First-principles data

| Formula | Space group | System | Functional | Volume per atom [Å³/atom] | experimental value |
|---|---|---|---|---|---|
| CuAuGa2Se4 | I-4 | - | SevenNet-l3i5 (machine-learned potential) | 24.1 | - |
| B2 YMg | - | - | PET-MAD-S 1.6 (machine-learned potential) | 27.8 | volume = 27.37 Å³/atom (diffraction) |
| AuCuNiSn | F-43m | - | AM05 | 15.0 | - |
| SnGe$_{2}$Te$_{3}$ | Cm | -3% biaxial strain in the (100) plane | PET-OMat-S (machine-learned potential) | 28.8 | - |